Calculated properties

Within PBEsol, the ruthenium titanium silicide Ru5TiSi4 (space group P4/mmm) (remark: without LO-TO splitting) is found to have a highest phonon wavenumber at q = 0 (without LO–TO splitting) of 464 cm-1.

Within EAM (force field), PdAuCu2 (space group R3m) (remark: without LO-TO splitting) is found to have a highest phonon wavenumber at q = 0 (without LO–TO splitting) of 228 cm-1.

Within HSE06, the Ag-In-Sn compound AgInSn2 (space group P4/mmm) (remark: without LO-TO splitting) is found to have a highest phonon wavenumber at q = 0 (without LO–TO splitting) of 104 cm-1.

Within PET-OMat-S (machine-learned potential), the rhodium silver germanide Rh2AgGe (space group P4/mmm) (remark: without LO-TO splitting) is found to have a highest phonon wavenumber at q = 0 (without LO–TO splitting) of 252 cm-1.

Experimentally, unstrained ZnV2O6 (C2/m) has a highest zone-centre phonon of 914 cm⁻¹ (powder, Raman). ZnV2O6 (space group Amm2) (+2% biaxial strain in the (001) plane, other dimensions held) was studied in PBEsol (remark: without LO-TO splitting), where its highest phonon wavenumber at q = 0 (without LO–TO splitting) equals 1065 cm-1.

LaCuO3 (space group R-3c) was studied in PBEsol (remark: without LO-TO splitting), where its highest phonon wavenumber at q = 0 (without LO–TO splitting) equals 591 cm-1.

Sr3LaY3O9 (space group R3) was studied in r²SCAN (remark: without LO-TO splitting), where its highest phonon wavenumber at q = 0 (without LO–TO splitting) equals 641 cm-1.

Ni6In2C (space group Fm-3m) was studied in HSE06 (remark: without LO-TO splitting), where its highest phonon wavenumber at q = 0 (without LO–TO splitting) equals 613 cm-1.

Within r²SCAN, the cesium rubidium calcium antimonide CsRbCa2Sb2 (space group P4mm) (remark: without LO-TO splitting) is found to have a highest phonon wavenumber at q = 0 (without LO–TO splitting) of 197 cm-1.

Within rigid-ion Morse (force field), titanium orthosilicate (space group I-4) (remark: without LO-TO splitting) is found to have a highest phonon wavenumber at q = 0 (without LO–TO splitting) of 1057 cm-1.

Within PBEsol, the vanadium iron silicide VFe2Si (space group Fm-3m) (at 7.5 gigapascals) (remark: without LO-TO splitting) is found to have a highest phonon wavenumber at q = 0 (without LO–TO splitting) of 379 cm-1.

Within Stillinger-Weber (force field), the cadmium zinc sulfide Cd4Zn3S7 (space group R3m) (remark: without LO-TO splitting) is found to have a highest phonon wavenumber at q = 0 (without LO–TO splitting) of 448 cm-1.

MgCuAgSiSe4 (space group I-4) was studied in PET-OMat-S (machine-learned potential) (remark: without LO-TO splitting), where its highest phonon wavenumber at q = 0 (without LO–TO splitting) equals 388 cm-1.

Within MACE-MPA-0 (machine-learned potential), the Cd-Y-Al compound CdYAl (space group P63/mmc) (remark: without LO-TO splitting) is found to have a highest phonon wavenumber at q = 0 (without LO–TO splitting) of 259 cm-1.

Within PBEsol, the lanthanum platinum palladium phosphide La2PtPdP2 (space group P-6m2) ((0001) biaxial strain, ε∥ = +2%, ε⊥ = 0) (remark: without LO-TO splitting) is found to have a highest phonon wavenumber at q = 0 (without LO–TO splitting) of 253 cm-1.

GeBrI (space group C2/m) was studied in rVV10 (remark: without LO-TO splitting), where its highest phonon wavenumber at q = 0 (without LO–TO splitting) equals 172 cm-1.